Simulation summary

revPBE run on BiPb2TaO6 (No. 38) (remark: doubtful: it includes the strain energy of another functional's geometry) finished: ΔHf = -1.59 eV/atom
MACE-MPA-0 (machine-learned potential) run on Mg2CdZn5O8 (No. 8), +1% isotropic strain within the (001) plane finished: energy relative to the unstrained structure = 1.180 meV per atom, mean in-plane stress (negative in compression) = 1.463 GPa
SCAN run on cubic InP (No. 216) finished: volume per atom = 25.5 A^3/atom [observed: volume 25.03 Å³/atom (diffraction)]
PBE run on NbRh3 (No. 221) finished: lowest q = 0 optical phonon frequency ν_opt (minus sign if imaginary) = 143.8 1/cm